Calculations on GeS (germanium(II) sulfide) (Fm-3m) (keeping the GeSe lattice) with DFT (r2SCAN) yield a calculated band-gap energy of 0.36 eV. When unstrained GeS (orthorhombic) is measured, the band gap is 1.6 eV (indirect).

With DFT (PBE), we obtain for cubic barium difluoride (Fm-3m) (biaxially strained by -1% in the (110) plane) a calculated band-gap energy of 6.62 eV. Measurements on unstrained BaF2 (Fm-3m) find a band gap of 10.6 eV (probably a direct gap, at 298 K, by two-photon absorption).

With PBEsol+D3, we obtain for Al3 As1 P1 Sb1 (P3m1) (at a pressure of 8 GPa) (remark: doubtful: the gap is so narrow that the bands may be crossed or inverted) a calculated band-gap energy of 0.03 eV.

With HSE06@PBE, we obtain for Hf1 N8 Si5 (Pm) (biaxially strained by +3.6% in the (001) plane) a calculated band-gap energy of 4.31 eV.